Computed values

According to DFT-PBE, Ga₄Pd₄ZrSr (P4mm) (-4.5% biaxial strain parallel to (001)) has a density of states within about 0.2 eV of the Fermi level of 0.673 states/eV per atom, an energy relative to the unstrained cell of 21.31 meV/atom and a mean in-plane stress, positive in tension of -3.468 GPa.
According to DFT-PBEsol, WSiC₂ (P3m1) has a volume of 11.5 Å³/atom.
According to DFT (LDA), TiAlO₃ (P3m1) (at the lattice parameters of AlYO₃) has a density of states within about 0.2 eV of the Fermi level of 0.739 states/eV per atom, a spin polarisation near the Fermi level of 92.47 % and a largest spin moment on one atom of 0.717 μB.
According to DFT-PBEsol, BaSb₂ (P2₁/m) (uniaxial [001] strain of -2.4%) has an energy relative to the unstrained cell of 1.463 meV/atom and a uniaxial stress, positive in tension of -0.582 GPa.
According to revTPSS, La₃Si₂N₃O₄ (Immm) (+1.5% biaxial strain parallel to (001)) has a hole mass (harmonic mean over directions) of 0.941 m_e.
At the DFT-PBE level, Ga₂In₂AsSb₃ (Imm2) (at 0.5 GPa) shows a volume of 27.2 Å³/atom.
According to DFT-PBEsol, VTaN₂ (P6̄) has a volume of 10.3 Å³/atom.
According to DFT-PBEsol, bismuth arsenide (P6₃mc) has a formation energy of 0.14 eV/atom.
At the PBE+D3(BJ) level, Mo₂W₂SeTe₇ (Pm) (-1% biaxial strain parallel to (001)) shows a longest distance from Mo to its first shell of neighbours of 2.822 Å and a strain normal to the (001) plane of 1.566 %.
According to DFT (LDA), 3R-indium monoselenide has a calculated band gap of 0.19 eV. In the lab, it shows a band gap of 1.26 eV (300 K, Photoluminescence).
According to DFT-PBE, Ir₄InCuO₈ (F4̄3m) has a volume of 12.6 Å³/atom.
According to DFT-PBE, AlAg₂Li (Fm3̄m) (at the lattice parameters of LiAg₂In) has a density of states within about 0.2 eV of the Fermi level of 0.294 states/eV per atom and a mean Fermi velocity of 11.64 10⁵ m/s.
At the PET-MAD-S 1.6 (machine-learned potential) level, Ga3Al5N8 (P3m1) (P3m1 order with 12% unlike pairs) shows a volume of 10.8 Å³/atom.
At the MACE-MPA-0 (machine-learned potential) level, MgAl2O4 (Imma) shows a formation energy of -3.08 eV/atom. As measured, MgAl2O4 (spinel, Fd-3m) has a formation enthalpy of -2300.3 kJ/mol (298 K).
At the DFT-PBEsol level, MoRuNi2 (Pmmm) (on the lattice of MoFeNi2) shows a density of states within about 0.4 eV of the Fermi level of 1.137 states/eV per atom.
At the DFT-PBE level, V6Ru16AsP6 (Fm-3m) shows a largest spin moment on one atom of 0.000 μB.